Relaxed structures from a DFT study of Se on O's site in Dy2O3 (Ia-3)

They can include metastable forms and reference structures, such as a clean host or a free molecule. Learned potentials proposed many of the starting structures, and made any amorphous part.

A periodic cell (Dy64O95Se, charge +4), relaxed in r2SCAN with forces of up to 0.12 eV/Å left:
160
Lattice="-10.5989 -10.5989 0 -10.5989 0 -10.5989 0 -10.5989 -10.5989" pbc="T T T"
O -12.15 -11.979 -20.185
O -14.888 -14.397 -19.828
O -17.283 -16.93 -19.694
Dy -12.982 -10.693 -18.624
Dy -13.625 -15.895 -18.548
Dy -15.961 -13.243 -18.222
Dy -10.536 -7.911 -18.202
O -17.291 -14.841 -17.375
O -11.764 -12.228 -17.396
O -14.581 -11.637 -17.395
O -9.103 -9.499 -17.354
O -16.859 -19.683 -17.307
O -14.88 -17.367 -17.263
O -19.694 -17.255 -16.935
O -14.426 -14.505 -16.949
Dy -10.005 -11.297 -16.609
O -11.859 -9.473 -16.623
Dy -18.341 -18.787 -16.057
Dy -13.343 -12.93 -15.953
Dy -13.282 -18.192 -15.883
Dy -15.901 -15.856 -15.877
Dy -10.644 -15.863 -15.897
Dy -18.58 -13.568 -15.881
Dy -5.305 -10.62 -15.876
O -17.384 -17.228 -14.856
Se -11.459 -9.69 -14.881
O -14.493 -9.209 -14.899
O -14.476 -19.818 -14.827
O -12.098 -14.398 -14.806
O -9.043 -12.001 -14.822
O -11.851 -11.426 -14.629
O -11.667 -17.332 -14.518
O -16.961 -14.37 -14.51
O -14.815 -12.075 -14.508
O -6.859 -9.483 -14.457
O -11.559 -6.856 -14.523
O -14.546 -16.928 -14.372
O -19.857 -14.848 -14.393
O -9.231 -14.847 -14.368
Dy -15.919 -18.516 -13.566
Dy -10.547 -13.31 -13.553
Dy -18.221 -15.862 -13.245
Dy -12.928 -15.876 -13.221
Dy -8.222 -10.699 -13.177
Dy -3.01 -10.586 -13.221
Dy -13.719 -10.54 -13.208
Dy -12.921 -5.263 -13.24
Dy -10.631 -18.528 -12.891
Dy -5.297 -13.264 -12.893
Dy -15.91 -13.245 -12.896
Dy -10.688 -7.821 -12.746
O -9.25 -16.938 -12.069
O -14.541 -14.835 -12.068
O -6.68 -11.651 -12.092
O -17.29 -11.641 -12.082
O -11.992 -9.595 -12.099
O -9.248 -6.313 -12.082
O -11.993 -20.139 -12.023
O -11.636 -14.385 -11.954
O -9.553 -12.101 -11.963
O -14.875 -9.11 -11.991
O -6.373 -6.764 -11.967
O -11.669 -3.814 -11.967
O -20.185 -12.088 -11.89
O -4.283 -9.081 -11.946
O -9.125 -9.2 -11.826
O -12.133 -17.256 -11.619
O -17.416 -14.501 -11.628
O -6.806 -14.524 -11.631
O -14.41 -11.956 -11.641
O -3.836 -11.97 -11.64
O -12.105 -6.676 -11.623
Dy -7.964 -18.193 -10.595
Dy -10.626 -15.895 -10.577
Dy -5.323 -15.895 -10.594
Dy -13.261 -13.581 -10.577
Dy -18.547 -12.908 -10.592
Dy -7.967 -12.933 -10.555
Dy -15.906 -10.605 -10.607
Dy -10.618 -10.613 -10.577
Dy -5.317 -10.592 -10.578
Dy -0.015 -10.57 -10.564
Dy -13.279 -8.312 -10.565
Dy -2.682 -8.277 -10.566
Dy -7.951 -7.599 -10.607
Dy -10.599 -5.285 -10.591
Dy -5.313 -5.29 -10.586
Dy -13.3 -3.005 -10.622
O -12.105 -11.955 -9.552
O -17.364 -9.2 -9.589
O -6.838 -9.222 -9.569
O -14.398 -6.669 -9.569
O -9.12 -3.929 -9.554
O -9.126 -14.525 -9.536
O -3.844 -6.672 -9.53
O -9.573 -17.403 -9.194
O -14.865 -14.401 -9.204
O -16.947 -12.087 -9.226
O -6.379 -12.084 -9.225
O -11.649 -9.094 -9.233
O -9.565 -6.793 -9.232
O -12.022 -4.304 -9.152
O -11.991 -14.854 -9.077
O -9.256 -11.639 -9.102
O -14.53 -9.553 -9.119
O -3.962 -9.569 -9.086
O -1.102 -9.134 -9.066
O -6.709 -6.341 -9.097
O -9.295 -1 -8.888
Dy -10.669 -2.753 -8.409
Dy -10.628 -13.238 -8.268
Dy -5.343 -7.951 -8.278
Dy -15.865 -7.909 -8.328
Dy -18.093 -10.569 -8.027
Dy -8.297 -5.298 -7.952
Dy -8.289 -15.858 -7.946
Dy -12.929 -10.591 -7.929
Dy -7.657 -10.579 -7.94
Dy -2.998 -5.315 -7.946
Dy -10.631 -7.925 -7.598
Dy -5.301 -2.668 -7.606
O -14.581 -11.639 -6.78
O -9.267 -9.52 -6.781
O -1.398 -6.463 -6.774
O -12.001 -6.303 -6.773
O -6.676 -4.268 -6.779
O -9.578 -14.398 -6.659
O -11.683 -12.083 -6.657
O -6.391 -9.091 -6.661
O -4.27 -6.814 -6.655
O -9.587 -3.616 -6.627
O -6.848 -11.962 -6.352
O -12.133 -9.205 -6.336
O -9.137 -6.6 -6.331
O -3.814 -3.937 -6.342
O -6.914 -1.347 -6.322
Dy -10.6 -15.873 -5.297
Dy -13.268 -12.906 -5.286
Dy -10.631 -10.582 -5.28
Dy -5.379 -10.595 -5.303
Dy -8 -8.267 -5.286
Dy -5.302 -5.314 -5.3
Dy -7.857 -3.087 -5.258
Dy -2.743 -7.559 -5.247
O -9.136 -11.958 -4.215
O -6.807 -6.664 -4.245
O -1.519 -3.943 -4.249
O -9.594 -9.086 -3.903
O -6.308 -3.848 -3.897
O -4.292 -1.485 -3.915
O -12.005 -11.642 -3.781
O -6.721 -9.545 -3.789
O -3.902 -6.358 -3.815
Dy -10.621 -13.23 -2.965
Dy -5.364 -7.942 -2.998
Dy -8.326 -10.583 -2.625
Dy -7.616 -5.319 -2.613
O -3.936 -4.27 -1.51
O -6.362 -6.798 -1.364
O -9.141 -9.215 -1.003

A periodic cell (Dy64O95Se, charge +4), relaxed in r2SCAN:
160
Lattice="-10.5989 -10.5989 0 -10.5989 0 -10.5989 0 -10.5989 -10.5989" pbc="T T T"
O -12.136 -11.98 -20.165
O -14.882 -14.382 -19.819
O -17.284 -16.915 -19.684
Dy -12.942 -10.665 -18.59
Dy -13.624 -15.884 -18.54
Dy -15.942 -13.227 -18.209
Dy -10.546 -7.899 -18.207
O -17.284 -14.825 -17.369
O -14.548 -11.628 -17.389
O -9.105 -9.479 -17.384
O -16.852 -19.679 -17.325
O -14.879 -17.357 -17.258
O -11.667 -12.159 -17.347
O -19.703 -17.24 -16.926
O -14.409 -14.492 -16.94
Dy -9.674 -11.488 -16.802
O -12.064 -9.39 -16.671
Dy -18.334 -18.769 -16.082
Dy -13.304 -12.907 -15.95
Dy -13.287 -18.191 -15.881
Dy -10.647 -15.865 -15.891
Dy -15.894 -15.839 -15.87
Dy -18.573 -13.551 -15.874
Dy -5.335 -10.616 -15.871
Se -11.281 -9.895 -15.141
O -17.382 -17.221 -14.864
O -14.453 -9.196 -14.86
O -14.502 -19.821 -14.842
O -12.095 -14.413 -14.808
O -9.034 -12.036 -14.802
O -11.666 -17.336 -14.518
O -16.965 -14.369 -14.506
O -14.811 -12.074 -14.514
O -11.959 -11.432 -14.536
O -6.885 -9.479 -14.474
O -11.591 -6.787 -14.518
O -14.547 -16.932 -14.366
O -9.228 -14.865 -14.362
O -19.86 -14.826 -14.391
Dy -15.93 -18.512 -13.571
Dy -10.552 -13.306 -13.562
Dy -18.239 -15.864 -13.249
Dy -12.928 -15.875 -13.219
Dy -8.212 -10.72 -13.172
Dy -3.019 -10.576 -13.224
Dy -13.692 -10.526 -13.202
Dy -12.92 -5.249 -13.244
Dy -10.629 -18.524 -12.887
Dy -5.293 -13.259 -12.876
Dy -15.906 -13.238 -12.904
Dy -10.746 -7.862 -12.806
O -9.25 -16.933 -12.064
O -14.544 -14.833 -12.07
O -17.286 -11.64 -12.081
O -6.671 -11.645 -12.075
O -12.019 -9.571 -12.059
O -9.27 -6.344 -12.113
O -11.991 -20.142 -12.025
O -11.643 -14.38 -11.954
O -9.558 -12.104 -11.956
O -14.873 -9.088 -11.973
O -6.386 -6.766 -11.973
O -11.664 -3.803 -11.964
O -20.178 -12.079 -11.877
O -9.144 -9.211 -11.863
O -4.287 -9.075 -11.95
O -12.129 -17.252 -11.619
O -17.424 -14.502 -11.629
O -6.807 -14.514 -11.62
O -14.405 -11.953 -11.647
O -3.826 -11.96 -11.639
O -12.113 -6.679 -11.642
Dy -7.967 -18.171 -10.591
Dy -10.629 -15.883 -10.575
Dy -5.318 -15.879 -10.584
Dy -13.265 -13.575 -10.578
Dy -18.542 -12.911 -10.591
Dy -15.882 -10.595 -10.628
Dy -10.627 -10.603 -10.579
Dy -5.304 -10.586 -10.56
Dy -0.018 -10.56 -10.558
Dy -13.272 -8.3 -10.559
Dy -2.683 -8.273 -10.567
Dy -7.971 -7.611 -10.629
Dy -10.6 -5.306 -10.619
Dy -5.32 -5.293 -10.595
Dy -13.298 -2.998 -10.619
Dy -7.968 -12.923 -10.544
O -17.334 -9.166 -9.628
O -6.839 -9.219 -9.572
O -14.396 -6.65 -9.56
O -9.135 -3.926 -9.561
O -9.131 -14.513 -9.53
O -12.113 -11.947 -9.55
O -3.845 -6.664 -9.534
O -9.573 -17.385 -9.188
O -14.88 -14.395 -9.204
O -16.94 -12.069 -9.23
O -6.376 -12.076 -9.212
O -11.65 -9.095 -9.213
O -9.565 -6.793 -9.237
O -12.026 -4.32 -9.163
O -11.997 -14.843 -9.078
O -9.257 -11.626 -9.094
O -3.949 -9.558 -9.075
O -14.531 -9.544 -9.111
O -1.091 -9.113 -9.092
O -6.717 -6.339 -9.109
O -9.284 -0.999 -8.829
Dy -10.697 -2.77 -8.423
Dy -10.634 -13.225 -8.266
Dy -15.851 -7.886 -8.334
Dy -5.341 -7.943 -8.278
Dy -18.053 -10.51 -8.088
Dy -8.295 -5.295 -7.965
Dy -8.29 -15.842 -7.937
Dy -12.939 -10.585 -7.925
Dy -7.651 -10.571 -7.932
Dy -3 -5.31 -7.945
Dy -10.628 -7.923 -7.594
Dy -5.317 -2.676 -7.616
O -14.624 -11.635 -6.782
O -9.264 -9.513 -6.773
O -1.391 -6.434 -6.776
O -11.999 -6.3 -6.769
O -6.673 -4.274 -6.771
O -9.571 -14.373 -6.657
O -11.697 -12.073 -6.653
O -6.383 -9.081 -6.658
O -4.259 -6.813 -6.653
O -9.575 -3.567 -6.619
O -6.827 -11.945 -6.337
O -12.135 -9.2 -6.33
O -9.13 -6.587 -6.335
O -3.82 -3.928 -6.346
O -7.06 -1.322 -6.324
Dy -10.61 -15.847 -5.295
Dy -13.281 -12.893 -5.285
Dy -10.632 -10.572 -5.275
Dy -5.349 -10.579 -5.294
Dy -7.99 -8.261 -5.282
Dy -5.283 -5.33 -5.294
Dy -2.715 -7.545 -5.231
Dy -7.832 -3.148 -5.21
O -9.136 -11.943 -4.209
O -6.808 -6.659 -4.239
O -1.524 -3.908 -4.247
O -9.586 -9.078 -3.897
O -6.279 -3.866 -3.873
O -4.314 -1.476 -3.914
O -12.013 -11.625 -3.782
O -6.707 -9.538 -3.786
O -3.914 -6.343 -3.795
Dy -10.623 -13.213 -2.961
Dy -5.348 -7.933 -2.983
Dy -8.317 -10.573 -2.62
Dy -7.608 -5.323 -2.595
O -3.936 -4.256 -1.493
O -6.36 -6.784 -1.354
O -9.137 -9.208 -0.991

A periodic cell (Dy32O47Se, charge +3, atomic moments summing to 0.8 μB), relaxed in r2SCAN with forces of up to 0.23 eV/Å left:
80
Lattice="0 0 -10.5989 0 10.5989 0 10.5989 0 0" pbc="T T T"
Dy 7.916 2.269 -10.554
Dy 2.686 2.988 -10.58
Dy 5.303 5.291 -10.593
Dy 7.937 7.6 -10.583
Dy 2.668 8.269 -10.564
Dy 0.002 10.549 -10.567
Dy 5.306 10.581 -10.584
Dy 0.007 5.33 -10.543
O 6.8 3.912 -9.55
O 1.494 6.687 -9.552
O 9.111 9.203 -9.566
O 3.788 1.353 -9.545
O 9.566 1.468 -9.196
O 1.051 3.787 -9.214
O 6.341 6.783 -9.223
O 4.237 9.116 -9.192
O 6.669 1.014 -9.11
O 3.937 4.246 -9.116
O 9.22 6.325 -9.078
O 1.359 9.584 -9.031
Dy 5.318 2.643 -8.347
Dy 10.592 7.919 -8.328
Dy 2.376 5.346 -7.993
Dy 7.602 5.29 -7.955
Dy 8.228 10.523 -7.99
Dy 3.009 10.569 -7.933
Dy 10.597 2.659 -7.62
Dy 5.298 7.931 -7.61
O 9.214 4.208 -6.755
O 3.945 6.348 -6.76
O 6.653 9.513 -6.759
O 4.371 1.451 -6.722
O 6.284 3.786 -6.67
O 1.056 6.853 -6.67
O 9.476 8.96 -6.701
O 1.385 1.108 -6.504
O 9.017 1.224 -6.367
O 1.638 4.021 -6.41
O 6.802 6.644 -6.35
O 3.792 9.218 -6.33
Dy 2.98 2.439 -5.463
Dy 7.794 2.928 -5.373
Dy 0.035 5.429 -5.399
Dy 10.53 10.27 -5.43
Dy 5.333 5.348 -5.261
Dy 2.689 7.606 -5.275
Dy 7.885 8.215 -5.263
Dy 5.301 10.53 -5.274
Se 0.169 2.442 -4.733
O 6.748 1.34 -4.239
O 3.886 3.97 -4.221
O 9.105 6.59 -4.231
O 1.494 9.261 -4.219
O 4.259 6.806 -3.896
O 6.339 9.079 -3.897
O 3.8 1.114 -3.844
O 9.64 3.618 -3.844
O 6.754 4.201 -3.812
O 1.36 6.332 -3.816
O 9.236 9.501 -3.816
Dy 5.311 2.646 -2.951
Dy 0.004 7.909 -2.934
Dy 2.991 5.306 -2.624
Dy 8.255 5.317 -2.584
Dy 2.396 10.497 -2.58
Dy 7.614 10.576 -2.632
Dy 5.311 7.927 -2.28
Dy 10.556 2.68 -1.956
O 6.683 6.321 -1.501
O 3.939 9.538 -1.487
O 9.216 1.013 -1.43
O 6.341 1.469 -1.361
O 4.256 3.803 -1.363
O 1.376 4.276 -1.43
O 9.543 6.78 -1.346
O 1.073 9.069 -1.335
O 1.515 1.347 -1.128
O 9.084 3.933 -0.983
O 3.811 6.67 -1.02
O 6.793 9.213 -1.029

A periodic cell (Dy64O95Se), relaxed in r2SCAN:
160
Lattice="-10.5989 -10.5989 0 -10.5989 0 -10.5989 0 -10.5989 -10.5989" pbc="T T T"
O -12.084 -11.962 -20.183
O -14.873 -14.397 -19.812
O -17.285 -16.951 -19.698
Dy -12.953 -10.609 -18.589
Dy -13.61 -15.893 -18.541
Dy -15.921 -13.238 -18.205
Dy -10.565 -7.991 -18.195
O -9.162 -9.61 -17.527
O -16.802 -19.801 -17.355
O -17.27 -14.848 -17.388
O -14.557 -11.642 -17.394
O -14.877 -17.399 -17.261
O -11.733 -12.194 -17.348
O -19.605 -17.254 -17.036
O -14.411 -14.523 -16.95
O -12.115 -9.309 -17.009
Dy -18.283 -18.784 -16.127
Dy -10.585 -10.813 -16.124
Dy -13.253 -18.211 -15.893
Dy -15.873 -15.868 -15.884
Dy -10.608 -15.888 -15.895
Dy -18.555 -13.604 -15.888
Dy -13.285 -12.922 -15.898
Dy -15.905 -10.6 -15.884
Dy -10.545 -5.394 -15.81
O -17.331 -17.257 -14.874
O -9.079 -11.968 -14.857
O -14.392 -19.843 -14.848
O -12.104 -14.526 -14.849
O -14.401 -9.24 -14.829
Se -9.817 -8.707 -14.73
O -11.638 -17.395 -14.529
O -16.939 -14.407 -14.511
O -14.854 -12.1 -14.516
O -11.954 -11.66 -14.47
O -6.661 -9.548 -14.459
O -14.51 -16.949 -14.393
O -19.803 -14.867 -14.372
O -9.231 -14.849 -14.396
O -11.765 -6.69 -14.345
Dy -15.885 -18.562 -13.592
Dy -10.598 -13.24 -13.591
Dy -13.552 -10.601 -13.257
Dy -18.198 -15.923 -13.233
Dy -12.896 -15.901 -13.243
Dy -8.282 -10.584 -13.236
Dy -2.982 -10.608 -13.238
Dy -12.957 -5.231 -13.225
Dy -10.595 -18.552 -12.908
Dy -15.884 -13.264 -12.899
Dy -5.321 -13.237 -12.898
Dy -10.745 -7.783 -12.541
O -11.964 -20.157 -12.096
O -9.226 -16.949 -12.098
O -14.515 -14.871 -12.081
O -17.258 -11.663 -12.104
O -6.692 -11.615 -12.101
O -11.637 -14.394 -11.967
O -20.135 -12.101 -11.97
O -9.561 -12.063 -11.977
O -12.027 -9.541 -11.994
O -14.866 -9.119 -11.964
O -4.249 -9.102 -11.971
O -6.347 -6.821 -11.963
O -9.231 -6.249 -11.979
O -11.665 -3.754 -11.946
O -14.371 -11.987 -11.654
O -12.095 -17.273 -11.646
O -17.376 -14.553 -11.638
O -6.825 -14.512 -11.637
O -3.828 -11.953 -11.629
O -9.135 -9.194 -11.595
O -12.217 -6.552 -11.481
Dy -7.956 -18.215 -10.597
Dy -10.596 -15.907 -10.598
Dy -5.325 -15.88 -10.59
Dy -13.24 -13.608 -10.58
Dy -18.531 -12.928 -10.614
Dy -7.97 -12.891 -10.595
Dy -21.181 -10.598 -10.596
Dy -15.881 -10.629 -10.618
Dy -10.612 -10.608 -10.566
Dy -5.318 -10.577 -10.598
Dy -2.639 -8.292 -10.6
Dy -7.945 -7.586 -10.558
Dy -5.278 -5.318 -10.584
Dy -13.279 -2.966 -10.584
Dy -13.313 -8.307 -10.541
Dy -10.612 -5.214 -10.53
O -9.121 -14.505 -9.566
O -17.372 -9.242 -9.591
O -12.096 -11.989 -9.527
O -6.8 -9.216 -9.531
O -14.439 -6.661 -9.533
O -3.786 -6.686 -9.526
O -9.085 -3.924 -9.527
O -16.905 -12.148 -9.252
O -9.567 -17.398 -9.241
O -14.826 -14.445 -9.207
O -6.358 -12.087 -9.231
O -11.654 -9.098 -9.203
O -1.044 -9.103 -9.237
O -9.573 -6.778 -9.199
O -11.959 -14.878 -9.084
O -9.236 -11.649 -9.082
O -14.523 -9.576 -9.099
O -3.945 -9.552 -9.116
O -6.659 -6.344 -9.076
O -11.996 -4.22 -9.069
O -9.202 -1.072 -9.122
Dy -10.601 -13.269 -8.26
Dy -5.285 -7.952 -8.261
Dy -15.882 -7.95 -8.331
Dy -10.592 -2.655 -8.319
Dy -8.29 -15.868 -7.974
Dy -18.146 -10.65 -7.997
Dy -12.903 -10.614 -7.926
Dy -7.615 -10.594 -7.934
Dy -8.283 -5.301 -7.923
Dy -2.948 -5.341 -7.908
Dy -10.608 -7.944 -7.591
Dy -5.273 -2.692 -7.603
O -14.504 -11.688 -6.792
O -9.232 -9.547 -6.787
O -11.987 -6.338 -6.79
O -6.657 -4.28 -6.778
O -11.633 -12.092 -6.656
O -6.348 -9.102 -6.656
O -1.326 -6.394 -6.716
O -9.55 -3.779 -6.662
O -9.57 -14.429 -6.636
O -4.205 -6.839 -6.631
O -6.772 -1.411 -6.351
O -6.812 -11.97 -6.334
O -12.099 -9.23 -6.329
O -9.11 -6.662 -6.326
O -3.784 -3.96 -6.33
Dy -13.219 -12.934 -5.291
Dy -10.596 -10.601 -5.286
Dy -7.954 -8.29 -5.286
Dy -5.28 -5.333 -5.282
Dy -7.923 -3.01 -5.29
Dy -5.27 -0.055 -5.293
Dy -2.591 -7.651 -5.228
O -1.458 -3.928 -4.252
O -9.101 -11.977 -4.25
O -6.803 -6.678 -4.245
O -9.553 -9.109 -3.92
O -6.332 -3.816 -3.917
O -4.231 -1.527 -3.914
O -11.963 -11.649 -3.793
O -6.676 -9.554 -3.796
O -3.952 -6.347 -3.773
Dy -10.588 -13.254 -2.986
Dy -5.303 -7.954 -2.975
Dy -8.286 -10.607 -2.647
Dy -7.61 -5.303 -2.645
O -3.979 -4.21 -1.466
O -6.347 -6.788 -1.362
O -9.097 -9.23 -1.052

A periodic cell (Dy64O95Se, charge +2), relaxed in r2SCAN:
160
Lattice="-10.5989 -10.5989 0 -10.5989 0 -10.5989 0 -10.5989 -10.5989" pbc="T T T"
O -12.076 -11.982 -20.204
O -14.856 -14.401 -19.853
O -17.253 -16.942 -19.746
Dy -13.597 -15.895 -18.553
Dy -12.987 -10.64 -18.642
Dy -15.91 -13.243 -18.242
Dy -10.584 -7.964 -18.22
O -17.254 -14.836 -17.404
O -14.561 -11.657 -17.406
O -16.843 -19.731 -17.329
O -14.883 -17.385 -17.27
O -11.732 -12.188 -17.324
O -9.184 -9.537 -17.227
O -19.552 -17.19 -17.119
O -12.21 -9.329 -17.094
O -14.408 -14.524 -16.972
Dy -18.284 -18.716 -16.111
Dy -10.725 -10.805 -16.07
Dy -13.262 -18.207 -15.901
Dy -10.617 -15.886 -15.898
Dy -15.865 -15.849 -15.889
Dy -18.519 -13.576 -15.902
Dy -13.322 -12.94 -15.894
Se -10.33 -8.201 -15.072
O -17.343 -17.213 -14.855
O -9.133 -11.873 -14.861
O -14.411 -9.249 -14.857
O -14.44 -19.831 -14.849
O -12.113 -14.519 -14.849
O -11.649 -17.389 -14.539
O -16.941 -14.381 -14.514
O -14.871 -12.096 -14.515
O -6.81 -9.471 -14.473
O -14.523 -16.946 -14.397
O -19.809 -14.877 -14.422
O -9.232 -14.812 -14.399
O -11.989 -11.645 -14.444
O -11.551 -6.949 -14.391
Dy -15.898 -18.532 -13.587
Dy -10.62 -13.248 -13.582
Dy -2.987 -10.604 -13.253
Dy -18.197 -15.883 -13.232
Dy -12.911 -15.9 -13.248
Dy -8.237 -10.65 -13.201
Dy -13.596 -10.605 -13.244
Dy -12.927 -5.27 -13.209
Dy -10.6 -18.549 -12.928
Dy -5.292 -13.259 -12.917
Dy -15.9 -13.245 -12.889
Dy -10.653 -7.887 -12.447
O -11.975 -20.152 -12.115
O -9.228 -16.943 -12.119
O -14.529 -14.855 -12.085
O -17.271 -11.642 -12.081
O -6.677 -11.639 -12.14
O -11.652 -14.389 -11.97
O -20.143 -12.112 -11.967
O -9.545 -12.092 -11.974
O -12.005 -9.582 -12.01
O -14.866 -9.112 -11.968
O -4.265 -9.105 -11.988
O -6.34 -6.787 -11.964
O -9.211 -6.278 -11.997
O -11.648 -3.799 -11.971
O -12.099 -17.27 -11.66
O -6.784 -14.524 -11.651
O -9.084 -9.233 -11.672
O -17.395 -14.519 -11.625
O -14.399 -11.974 -11.634
O -3.82 -11.97 -11.648
O -12.15 -6.615 -11.535
Dy -7.955 -18.217 -10.627
Dy -15.883 -15.892 -10.589
Dy -10.605 -15.913 -10.615
Dy -13.256 -13.601 -10.592
Dy -18.538 -12.896 -10.594
Dy -7.953 -12.921 -10.602
Dy -10.616 -10.66 -10.553
Dy -15.909 -10.609 -10.599
Dy -5.305 -10.587 -10.613
Dy -2.645 -8.283 -10.621
Dy -7.904 -7.577 -10.555
Dy -13.252 -2.978 -10.605
Dy -13.308 -8.327 -10.543
Dy -10.583 -5.218 -10.531
O -9.129 -14.505 -9.601
O -17.403 -9.229 -9.552
O -6.802 -9.226 -9.559
O -14.409 -6.67 -9.553
O -12.099 -11.985 -9.537
O -3.796 -6.675 -9.544
O -9.087 -3.905 -9.521
O -9.559 -17.408 -9.261
O -6.355 -12.091 -9.256
O -1.039 -9.099 -9.254
O -14.845 -14.415 -9.208
O -16.944 -12.092 -9.204
O -11.634 -9.112 -9.221
O -9.561 -6.79 -9.218
O -11.967 -14.874 -9.091
O -9.227 -11.658 -9.098
O -14.525 -9.57 -9.094
O -3.955 -9.552 -9.145
O -6.669 -6.339 -9.085
O -11.981 -4.231 -9.089
O -9.235 -1.009 -9.071
Dy -10.608 -13.257 -8.294
Dy -5.301 -7.956 -8.295
Dy -15.879 -7.936 -8.335
Dy -10.596 -2.654 -8.312
Dy -8.23 -15.845 -8.046
Dy -18.188 -10.619 -7.951
Dy -12.91 -10.612 -7.919
Dy -7.616 -10.595 -7.949
Dy -8.284 -5.294 -7.914
Dy -2.973 -5.312 -7.945
Dy -10.604 -7.948 -7.595
Dy -5.289 -2.666 -7.596
O -14.523 -11.662 -6.77
O -9.23 -9.554 -6.796
O -11.986 -6.341 -6.796
O -6.67 -4.254 -6.767
O -9.54 -14.385 -6.682
O -11.648 -12.112 -6.665
O -6.345 -9.102 -6.675
O -4.247 -6.825 -6.669
O -1.339 -6.392 -6.739
O -9.551 -3.772 -6.66
O -6.806 -11.967 -6.363
O -12.102 -9.235 -6.332
O -9.111 -6.66 -6.331
O -3.792 -3.949 -6.342
O -6.792 -1.376 -6.337
Dy -10.496 -15.848 -5.383
Dy -2.711 -7.692 -5.372
Dy -13.233 -12.937 -5.293
Dy -10.593 -10.609 -5.296
Dy -5.32 -10.61 -5.304
Dy -7.952 -8.29 -5.299
Dy -5.287 -5.302 -5.289
Dy -7.945 -2.98 -5.29
Dy -5.29 -0.035 -5.291
O -9.098 -11.983 -4.253
O -6.776 -6.67 -4.258
O -1.462 -4.009 -4.268
O -9.555 -9.112 -3.937
O -6.337 -3.804 -3.93
O -4.251 -1.51 -3.928
O -11.969 -11.682 -3.798
O -6.674 -9.552 -3.805
O -3.852 -6.382 -3.827
Dy -10.58 -13.26 -2.993
Dy -5.299 -7.958 -2.996
Dy -8.287 -10.602 -2.656
Dy -7.612 -5.299 -2.658
O -3.912 -4.258 -1.533
O -6.339 -6.791 -1.393
O -9.101 -9.23 -1.067
Dy -10.596 -10.588 -0.022
Dy -5.296 -5.306 -0.023
